First-principles data

* CaIn₂ (P6₃/mmc, #194), biaxial ε∥ = +3%, (11-20) plane: PET-OMat-S (machine-learned potential) V/N 28.9 Å3/atom
* MgVF₆ (C2/m, #12), biaxial ε∥ = +2%, (100) plane: MACE-MPA-0+D3(BJ) (machine-learned potential) V/N 14.9 Å3/atom
* HfTiZr₂O₂ (Pm, #6), Pm ordering, 62% unlike pairs: GGA-PBEsol V/N 14.6 Å3/atom
* SnGe₂Br₆ (C2/m, #12): rev-vdW-DF2 V/N 31.2 Å3/atom
* TiCo₄Al₃ (P4/mmm, #123), biaxial ε∥ = +2.4%, (110) plane: GGA-PBEsol V/N 11.9 Å3/atom
* In₂GaAlO₆ (Cm, #8), biaxial ε∥ = +0.5%, (010) plane: r²SCAN V/N 11.7 Å3/atom
* AlIrLi₂ (I4/mmm, #139): SG4 V/N 13.5 Å3/atom
* Ca2Au4GaGe3 (P-4m2): AM05 V/N 20.1 Å3/atom
* ZnAuSb (P6₃mc, #186): OFR2 V/N 21.3 Å3/atom
* FePt₂Pd₆ (C2/m, #12): EAM (force field) V/N 14.3 Å3/atom
* In₂B₃N₄As (Imm2, #44), biaxial ε∥ = +1.5%, (001) plane: r²SCAN+D3(BJ) V/N 11.7 Å3/atom
* C₁₀H₁₆N₂O₈Pd (P1, #1), at 0.5 GPa: r²SCAN+rVV10 (remark: doubtful: the cell isn't fully relaxed) V/N 8.1 Å3/atom; vs measured: C10H16N2O8Pd (P1) at ambient pressure: volume = 8.65 Å³/atom (200 K, diffraction)